Calculated properties

We ran GGA-PBEsol on ZnFe3S4 (P-43m, #215) (remark: not the ground state; doubtful) and found that its density is 5.061 g/cm3, its mean nearest-neighbor separation is 2.214 Å, its length of lattice vector a is 4.912 Å and its average nearest-neighbor distance at the 6-coordinate Fe site is 2.285 Å.
Experiment gives In2O (phase not stated) a density of 6.99 g/cm³. When indium(I) oxide (Fd-3m, #227) is calculated with HSE06 hybrid DFT, the density is 2.265 g/cm3, the mean nearest-neighbor separation is 2.445 Å, the length of lattice vector a is 11.29 Å and the average nearest-neighbor distance at the 2-coordinate In site is 2.445 Å.
We ran HSE06 hybrid DFT on ordered Hf0.5Zr0.5O2 (Cmmm, #65) and found that its density is 7.346 g/cm3, its mean nearest-neighbor separation is 2.083 Å, its length of lattice vector a is 6.830 Å, its lattice constant b is 6.847 Å, its c is 3.226 Å and its average nearest-neighbor distance at the 6-coordinate Zr site is 2.098 Å.
As measured, FeCoSn (P63/mmc) has a = 4.173, c = 5.195 Å (polycrystal, 295 K, powder X-ray diffraction). When FeCoSn (P63/mmc, #194) is calculated with GGA-PBEsol, the density is 9.422 g/cm3, the mean nearest-neighbor separation is 2.512 Å, the length of lattice vector a is 4.294 Å, the c is 5.154 Å and the average nearest-neighbor distance at the 11-coordinate Sn site is 2.669 Å.
When LuV4Cu3O12 (Im-3, #204) is calculated with r2SCAN meta-GGA, the density is 6.566 g/cm3, the mean nearest-neighbor separation is 1.958 Å, the length of lattice vector a is 7.275 Å and the average nearest-neighbor distance at the 12-coordinate Lu site is 2.517 Å.
When RbLi2SbCl6 (R-3) is calculated with GGA-PBEsol, the density is 2.519 g/cm3, the mean nearest-neighbor separation is 2.616 Å, the length of lattice vector a is 6.496 Å, the c is 23.47 Å and the average nearest-neighbor distance at the 6-coordinate Sb site is 2.648 Å.
When Pb2HfNbO6 (I4mm, #107) is calculated with r2SCAN meta-GGA, the density is 9.323 g/cm3, the mean nearest-neighbor separation is 2.125 Å, the length of lattice vector a is 5.825 Å, the c is 8.206 Å and the min. NN distance for Pb is 2.593 Å.
When Rh4Ir2In2BC (I4/mmm, #139) is calculated with r2SCAN meta-GGA, the density is 12.55 g/cm3, the mean nearest-neighbor separation is 2.209 Å, the length of lattice vector a is 5.835 Å, the c is 8.148 Å and the average nearest-neighbor distance at the 2-coordinate Ir site is 2.037 Å.
When La2Pd2Ag (Cmmm) is calculated with GGA-PBEsol, the density is 8.449 g/cm3, the mean nearest-neighbor separation is 2.839 Å, the length of lattice vector a is 4.147 Å, the lattice constant b is 14.71 Å, the c is 3.856 Å and the average nearest-neighbor distance at the 9-coordinate Pd site is 2.965 Å.
We ran r2SCAN meta-GGA on CaCu5AlGa (Cmcm) and found that its density is 6.441 g/cm3, its mean nearest-neighbor separation is 2.538 Å, its length of lattice vector a is 5.454 Å, its lattice constant b is 13.13 Å, its c is 6.543 Å and its average distance from the Cu site to the atoms in its nearest-neighbour shell is 2.823 Å.
When Hf2Co3Si4 (P-3m1, #164) is calculated with r2SCAN meta-GGA, the density is 8.003 g/cm3, the mean nearest-neighbor separation is 2.333 Å, the length of lattice vector a is 3.862 Å, the c is 10.38 Å and the average distance from the Co site to the atoms in its nearest-neighbour shell is 2.369 Å.
We ran HSE06 hybrid DFT on RbIrS2 (P-3m1) and found that its density is 6.665 g/cm3, its mean nearest-neighbor separation is 2.624 Å, its length of lattice vector a is 3.692 Å, its c is 7.213 Å and its average nearest-neighbor distance at the 8-coordinate Rb site is 3.359 Å.